Simulation summary

formula & space group & case & theory & remark & result & experiment \\
\hline
Tm2Hg & Pnma & - & HSE06 hybrid DFT & 4f levels left out & calculated band-gap energy 0.00 eV & - \\
Sr2GaSbO6 & C2/m & share: 12 & HSE06 with 12% exact exchange & - & HSE06 band gap with 12% exact exchange 2.44 eV & Sr2GaSbO6 (B-site ordered tetragonal double perovskite, I4/m): band gap 3.83 eV (powder, 300 K, diffuse reflectance) \\
NbOsGe & F-43m & - & r2SCAN meta-GGA & - & lowest formation energy of an AB + BA antisite defect pair 0.00 eV & - \\
Fe4AlGe & C2/m & - & r2SCAN meta-GGA & - & total magnetic moment per atom 1.67 Bohr magnetons per atom & - \\